Simulation summary

With PBEsol, we obtain for a (11-20)-oriented surface of Sr2PdGa3 (P-6m2, No. 187) (6.5 Å thick) a theoretical band-gap energy of 0.00 eV.
With HSE06, we obtain for TiPt4 (Imma, No. 74) a theoretical band-gap energy of 0.00 eV.
Calculations on a (1 0 1)-oriented surface of Ta4MnSi (P4/mcc, No. 124) (3.9 Å thick) with LDA yield a theoretical band-gap energy of 0.00 eV.
With HSE12, we obtain for In2AlP3 (Cmc21, No. 36) a theoretical band-gap energy of 2.38 eV.
Calculations on a (1 0 1)-oriented surface of La9Ga4 (I4/m, No. 87) (14.0 Å thick) with HSE06 yield a theoretical band-gap energy of 0.00 eV.
With HISS, we obtain for a (1 0 1)-oriented surface of ordered Ta0.1Nb0.9 (P4/mmm, No. 123) (9.6 Å thick) a theoretical band-gap energy of 0.00 eV.
With r2SCAN, we obtain for a (11-20)-oriented surface of RuIrPd (P3m1, No. 156) (8.1 Å thick) a theoretical band-gap energy of 0.00 eV.
Calculations on KBaMo6Te6 (P-6, No. 174) with optB86b-vdW yield a theoretical band-gap energy of 0.00 eV.
Calculations on a (11-20)-oriented surface of ordered Hf0.5Zr0.5B2 (P6/mmm, No. 191) (6.3 Å thick) with WC yield a theoretical band-gap energy of 0.00 eV.
Calculations on NiS (P42/mmc, No. 131) with LDA yield a theoretical band-gap energy of 0.00 eV. Experiment gives NiS (hexagonal NiAs-type, low-temperature phase, P63/mmc) a band gap of 0.15 eV (single crystal, optical reflectivity).
With HSE12, we obtain for a (0 0 1)-oriented surface of clinopyroxene SrCoGe2O6 (10.5 Å thick) a theoretical band-gap energy of 4.40 eV.
With HSE06, we obtain for a (1 0 0)-oriented surface of CaZrP (P4/nmm, No. 129) (10.2 Å thick) a theoretical band-gap energy of 0.00 eV.
With HSE12s, we obtain for a (101) film of FePt4Pd (thickness ≈ 11 Å, Au substituted for the outermost Pt) a theoretical band-gap energy of 0.00 eV.
With HISS, we obtain for a (001) film of IrPt (thickness ≈ 8 Å, Co substituted for the outermost Ir) a theoretical band-gap energy of 0.00 eV.
Calculations on AuBi2F12 (P-1, No. 2) with HSE06+D3(BJ) yield a theoretical band-gap energy of 0.00 eV.
With HSE12, we obtain for Fe2GeO5 (Cmcm, No. 63) a theoretical band-gap energy of 3.31 eV.